First-principles data

Compound, Space group, System, experimental value, Functional, Remark, Result
manganese sulfide, R-3m, "point defect Ga_Mn, 1 out of 14", -, r2SCAN meta-GGA, -, net spin magnetisation per cell 4.001 μ_B; largest atomic spin magnetic moment 4.344 μ_B
gold, -, -, -, GGA-PBEsol, -, "near-Fermi-level density of states (DOS, window half-width ≈ 0.2 eV) 0.284 states/eV per atom; mean magnitude of the group velocity on the Fermi surface 13.34 10⁵ m/s"
PbCdS2, R-3m, "(10-10) surface, 5.8 Å film", -, PBE+D3(BJ), -, electron affinity (EA) 3.89 eV
BaTiO3, Amm2, "neutral Ti vacancy, 30-atom cell, from the pure elements", -, GGA-PBEsol, -, E_f 14.63 eV
FeSbO4, Cmmm, "neutral Sb vacancy, 24-atom cell, from the pure elements", -, rVV10, doubtful: it includes the strain energy of another functional's geometry, E_f 5.57 eV
CaHgP, P-62m, -, -, PET-MAD-S 1.6 (machine-learned potential), -, formation energy from the elements -0.63 eV/atom
CoNi2 (0001) surface, P-3m1, 12.0-Å-thick slab, -, r2SCAN meta-GGA, -, net magnetization 1.12 Bohr magnetons per atom
Cu2WS2Se2, Cmm2, "nanosheet, 2L", -, PBE+D3(BJ), -, mh* (harmonic average over directions) 0.545 m₀
TiAg, P4/nmm, "point defect Ti_i (q = 0), Ag-rich limit, 32-atom supercell", -, PET-OMAD-S (machine-learned potential), -, E_f 3.77 eV
Cd3SSe2, P-3m1, "point defect Sb_S, 1 out of 4", -, DFT-LDA, "doubtful: the average over energy may be far from the value at the Fermi level itself, and can even change the other way", "near-Fermi-level density of states (DOS, window half-width ≈ 0.4 eV) 0.286 states/eV per atom"
rock-salt lanthanum monoselenide (110) surface, Fm-3m, 8.5-Å-thick slab, "bulk LaSe (NaCl type, Fm-3m): band gap = 0 eV (a metal, no gap)", GGA-PBE, -, calculated VBM–CBM gap 0.00 eV
brucite H2MgO2, P-3m1, -, volume = 8.15 Å³/atom (diffraction), PBE+D4, -, average volume per atom 8.0 A^3/atom
ordered GaP0.5As0.5 (110) surface, Pmc21, 3.4-Å-thick slab, "GaP0.5As0.5 (alloy, F-43m): smallest direct gap = 2.04 eV (polycrystal, 1e+17 carriers per cm³, 300 K, electroreflectance)", RPBE, -, "calculated direct gap Eg,dir 2.389 eV"
silicon carbide, Imm2, with -3% equibiaxial strain applied parallel to (110), -, GGA-PBEsol, -, lattice constant a 2.990 Å; b 3.116 Å; unit-cell parameter c 4.228 Å
CaLaCd2, -, "(110) film, about 11 Å thick, with Y for the outermost Ca", -, GGA-PBEsol, -, vacuum work function 3.39 eV
MgZn, C2/m, "(001) surface, 9.2 Å film", -, PET-MAD-S 1.6 (machine-learned potential), -, surface energy per unit area 0.87 J m-2
TaSi2C2Sn (11-20) surface, P3m1, 6.2-Å-thick slab, -, GGA-PBE, -, avg. NN distance rNN 2.008 Å; vertical distance between the film's topmost and bottommost nuclei 5.213 Å; separation of the closest pair of atoms 1.785 Å
AlCu (11-20) surface, R-3m, 8.3-Å-thick slab, -, DFT-LDA, -, vacuum work function 4.47 eV
LaGa2, P6/mmm, "(11-20) surface, 10.7 Å film", -, GGA-PBE, doubtful: it includes the strain energy of another functional's geometry, surface energy per unit area 1.16 J m-2
Al3GaP2As2, Pm, -, -, GFN1-xTB (tight binding), -, average volume per atom 21.8 A^3/atom
Al4BAs5, Cm, "point defect V_As (q = 0) (site 2 of 5), vs. pure elements, 30 atoms/cell", -, GGA-PBE, doubtful, E_f 2.86 eV
YZrCl2, -, nanosheet, -, GGA-PBE, -, lattice constant a 3.579 Å; thickness between the outermost atoms 6.099 Å
ordered Si0.75Ge0.25 (010) surface, Imm2, "film thickness: 6.4 Å, termination: H", -, GGA-PBE, -, electron affinity (EA) 3.78 eV
ilmenite-type zinc metatitanate, -, -, -, GGA-PBE, -, average volume per atom 10.7 A^3/atom
Nb2CN, Imm2, "(100) surface, 4.5 Å film", -, GGA-PBE, -, surface energy per unit area 2.71 J m-2
AlIn2Ga3Sb6, C222, -, -, GGA-PBEsol, -, formation energy from the elements 0.01 eV/atom
monoclinic zirconia (001) surface, P21/c, 10.6-Å-thick slab, bulk ZrO2 (P21/c): band gap = 5.5 eV, GGA-PBEsol, "doubtful: the cells may differ in a second way, such as a distortion that only some of them made, so their differences needn't come from the stated change", calculated VBM–CBM gap 3.87 eV
ordered Ge0.5Si0.5O2, P21/c, -, -, AM05, -, "calculated direct gap Eg,dir 2.675 eV"
FePd, R-3m, -, "FePd (disordered fcc, Fm-3m): saturation moment per atom = 1.5 μB (298 K, atomically disordered)", GGA-PBEsol, -, net magnetization 1.60 Bohr magnetons per atom
Al6SbAs4P, Cm, -, -, GFN1-xTB (tight binding), -, K0 69 GPa
NiAl2, I4/mmm, "point defect Ga_Al, 1 out of 18", -, GGA-PBEsol, -, substitution energy E_sub 0.16 eV
TaNbO5, P2/m, "point defect F_O (next to 2 Nb), 1 out of 20", -, r2SCAN meta-GGA, doubtful: it includes the strain energy of another functional's geometry, substitution energy E_sub 0.13 eV